We ran r2SCAN on a P_Te center (next to 6 Ge) in monoclinic SnGe3STe3 in Pm (sublattice concentration 1/12) and found that its a is 4.492 Å, its length of lattice vector b is 8.158 Å, its c-axis length is 6.032 Å, its average distance from the dopant site to its 6 nearest neighbors is 2.904 Å and its lattice volume change on a per-atom basis is -2.079 %.

We ran PBEsol on a Te_Se center (next to 1 Pd and 3 Rh) in orthorhombic Rh5PdSe8 in F222 (sublattice concentration 1/16) and found that its a is 10.25 Å, its length of lattice vector b is 10.29 Å, its c-axis length is 10.36 Å, its average distance from the dopant site to its 4 nearest neighbors is 2.568 Å and its lattice volume change on a per-atom basis is 1.140 %.

We ran r2SCAN on an Al_Ga center (site 2 of 2) in trigonal Sc9Ga3O2 in P-3m1 (sublattice concentration 1/6) and found that its a is 6.168 Å, its c-axis length is 7.577 Å, its average distance from the dopant site to its 12 nearest neighbors is 3.090 Å and its lattice volume change on a per-atom basis is 0.505 %.

When CaPbSn2Te4 in Imma is calculated with r2SCAN, the a is 9.091 Å, the length of lattice vector b is 9.116 Å, the c-axis length is 12.88 Å, the density ρ is 6.192 g/cm3, the average nearest-neighbor distance is 3.201 Å and the mean separation ⟨d⟩ between tellurium and its 6 closest neighbors is 3.219 Å.

In the lab, Ag2Se (P212121) shows a density of 8 g/cm³. We ran r2SCAN on orthorhombic Ag2Se in Pnma and found that its a is 7.162 Å, its length of lattice vector b is 4.891 Å, its c-axis length is 6.988 Å, its density ρ is 7.996 g/cm3, its average nearest-neighbor distance is 2.712 Å and its minimum atomic pair distance r_min is 2.658 Å.

When a Si_Ru center in pyrite-type RuO2 (sublattice concentration 1/8) is calculated with r2SCAN, the a is 4.797 Å, the average distance from the dopant site to its 6 nearest neighbors is 1.841 Å and the lattice volume change on a per-atom basis is -2.522 %.

We ran r2SCAN on a Cd_Sn center in tetragonal PdAuSn4 in P4/mmm (doped with 6.25% cadmium) and found that its a is 4.641 Å, its c-axis length is 6.617 Å, its average distance from the dopant site to its 10 nearest neighbors is 3.091 Å and its lattice volume change on a per-atom basis is -0.747 %.

We ran r2SCAN on Li substituting for Mg (site 1 of 3) in Mg3ZnO4 in Cm (1 in 12) and found that its a is 11.59 Å, its length of lattice vector b is 3.273 Å, its c-axis length is 5.676 Å, its average distance from the dopant site to its 4 nearest neighbors is 1.996 Å and its lattice volume change on a per-atom basis is -0.749 %.

We ran r2SCAN on a P_Sn center in orthorhombic Sr2SnO4 in Cmce (sublattice concentration 1/4) and found that its a is 5.643 Å, its length of lattice vector b is 12.57 Å, its c-axis length is 5.685 Å, its average distance from the dopant site to its 6 nearest neighbors is 1.780 Å and its lattice volume change on a per-atom basis is -3.122 %.

We ran r2SCAN on tetragonal HfFe2B2 in I4/mmm and found that its a is 3.367 Å and its c-axis length is 9.166 Å.

When Na2CdGeO4 in I-4 is calculated with r2SCAN, the a is 5.131 Å and the c-axis length is 8.813 Å.

We ran PBEsol on monoclinic NaHClBr in Cm and found that its a is 7.630 Å, its length of lattice vector b is 4.410 Å and its c-axis length is 6.601 Å.

We ran r2SCAN on rhombohedral TlCoF6 in R-3 and found that its a is 5.113 Å and its c-axis length is 14.23 Å.

As measured, EuI2 (Pbca) has a = 7.83 Å (X-ray diffraction, on the paper's own axes) and a density of 5.503 g/cm³ (orthorhombic). We ran PBEsol on SrI2-type EuI2 and found that its a is 7.702 Å, its length of lattice vector b is 14.76 Å, its c-axis length is 8.077 Å, its density ρ is 5.870 g/cm3, its average nearest-neighbor distance is 3.231 Å and its minimum atomic pair distance r_min is 3.209 Å.

When tetragonal Pd9ZnBi2 in P4/mmm is calculated with r2SCAN, the a is 4.039 Å and the c-axis length is 11.99 Å.

When a Sn_Ta center in orthorhombic Ta2O5 in Cmmm (doped with 25% tin) is calculated with r2SCAN, the a is 3.872 Å, the length of lattice vector b is 13.12 Å, the c-axis length is 3.885 Å, the average distance from the dopant site to its 6 nearest neighbors is 2.047 Å and the lattice volume change on a per-atom basis is 2.264 %.

We ran r2SCAN on orthorhombic Pd3Cu3Ga2 in Pmmm and found that its a is 3.838 Å, its length of lattice vector b is 3.916 Å and its c-axis length is 7.159 Å.

Experimentally, Ba3Tb2O5Cl2 (I4/mmm) has a = 4.432, c = 24.765 Å (single crystal, 200 K, single-crystal X-ray diffraction). When tetragonal Ba3Tb2O5Cl2 in I4/mmm is calculated with PBEsol, the a is 4.401 Å and the c-axis length is 24.70 Å.

We ran r2SCAN on cubic Ba2YPdO6 in Fm-3m and found that its a is 8.347 Å.

When monoclinic Rh2PtAl4 in C2/m is calculated with r2SCAN, the a is 7.285 Å, the length of lattice vector b is 4.194 Å, the c-axis length is 7.200 Å, the density ρ is 8.164 g/cm3, the average nearest-neighbor distance is 2.513 Å and the mean separation ⟨d⟩ between rhodium and its 11 closest neighbors is 2.663 Å.

We ran r2SCAN on W3Al in Pm-3n and found that its a is 4.977 Å.

We ran r2SCAN on a Sb_Ge center in tetragonal GeSi4 in I4_1/a (sublattice concentration 1/8) and found that its a is 8.700 Å, its c-axis length is 5.496 Å, its average distance from the dopant site to its 4 nearest neighbors is 2.580 Å and its lattice volume change on a per-atom basis is 0.940 %.

When an As_Te center (site 2 of 3) in hexagonal MoTe2 in P-6m2 (doped with 2.38% arsenic) is calculated with r²SCAN+rVV10, the a is 3.539 Å, the c-axis length is 21.89 Å, the average distance from the dopant site to its 3 nearest neighbors is 2.503 Å and the lattice volume change on a per-atom basis is -0.655 %.

When a Bi_P center in orthorhombic Nb5B2P in Fmmm (sublattice concentration 1/4) is calculated with r2SCAN, the a is 8.861 Å, the length of lattice vector b is 8.866 Å, the c-axis length is 11.66 Å, the average distance from the dopant site to its 10 nearest neighbors is 2.807 Å and the lattice volume change on a per-atom basis is 3.171 %.

We ran r²SCAN+D3(BJ) on monoclinic C3Se2Cl4 in P2_1/m and found that its a is 5.364 Å, its length of lattice vector b is 8.588 Å and its c-axis length is 8.388 Å.

We ran r2SCAN on orthorhombic Fr3RbCu4 in Pmmm and found that its a is 4.310 Å, its length of lattice vector b is 6.103 Å, its c-axis length is 12.18 Å, its density ρ is 5.229 g/cm3, its average nearest-neighbor distance is 3.683 Å and its mean separation ⟨d⟩ between copper and its 8 closest neighbors is 3.733 Å.

When ZrTi3Pt4Si4 in Pm is calculated with r2SCAN, the a is 6.432 Å, the length of lattice vector b is 3.823 Å and the c-axis length is 7.402 Å.

We ran r2SCAN on monoclinic In5GaAs2Sb4 in Cm and found that its a is 19.54 Å, its length of lattice vector b is 4.477 Å and its c-axis length is 8.970 Å.

We ran PBEsol on Ag substituting for Ir in MoCr4Ir in F-43m (1 in 4) and found that its a is 6.676 Å, its average distance from the dopant site to its 16 nearest neighbors is 2.811 Å and its lattice volume change on a per-atom basis is 0.848 %.

As measured, PtSn2 (Fm-3m) has a = 6.43 Å (fluorite type (C1), 298 K). When fluorite-type PtSn2 is calculated with r2SCAN, the a is 6.481 Å.

We ran r2SCAN on triclinic ZnGaAlSe3Te in P1 and found that its a is 5.685 Å, its length of lattice vector b is 5.714 Å and its c-axis length is 6.799 Å.

We ran r2SCAN on Mn substituting for Pt in TiPtSi in Pnma (1 in 8) and found that its a is 6.330 Å, its length of lattice vector b is 3.789 Å, its c-axis length is 7.359 Å, its average distance from the dopant site to its 12 nearest neighbors is 2.724 Å and its lattice volume change on a per-atom basis is -0.481 %.